Calculated properties

PBE+D3(BJ) gives HgZnSe2 (space group P3m1) (remark: without LO-TO splitting) a highest-frequency Γ mode without LO–TO splitting of 208 cm^-1.
DFT (PBEsol) predicts that 6H-SiC (remark: without LO-TO splitting) has a highest-frequency Γ mode without LO–TO splitting of 936 cm^-1. In experiments on SiC (3-layer polytype, F-43m), the highest zone-centre phonon is 795 cm⁻¹ (Raman).
SevenNet-l3i5 (machine-learned potential) gives MgZnGe2O6 (space group R3) (remark: without LO-TO splitting) a highest-frequency Γ mode without LO–TO splitting of 658 cm^-1.
PET-OMat-S (machine-learned potential) predicts that Cu4NH (space group P-43m) (-1.2% biaxial strain in the (001) plane) (remark: without LO-TO splitting) has a highest-frequency Γ mode without LO–TO splitting of 1221 cm^-1.
PET-OMAD-S (machine-learned potential) predicts that ordered GaP0.8As0.2 (space group R3m) (remark: without LO-TO splitting) has a highest-frequency Γ mode without LO–TO splitting of 370 cm^-1.
DFT (PBEsol) gives HfCuAl (space group F-43m) (remark: without LO-TO splitting) a highest-frequency Γ mode without LO–TO splitting of 297 cm^-1.
DFT (PBEsol) predicts that SbGaS2Te (space group Imm2) (remark: without LO-TO splitting) has a highest-frequency Γ mode without LO–TO splitting of 330 cm^-1.
DFT (PBE) gives ordered InP0.5As0.5 (space group P-4m2) (+2% biaxial strain in the (110) plane) (remark: without LO-TO splitting) a highest-frequency Γ mode without LO–TO splitting of 274 cm^-1.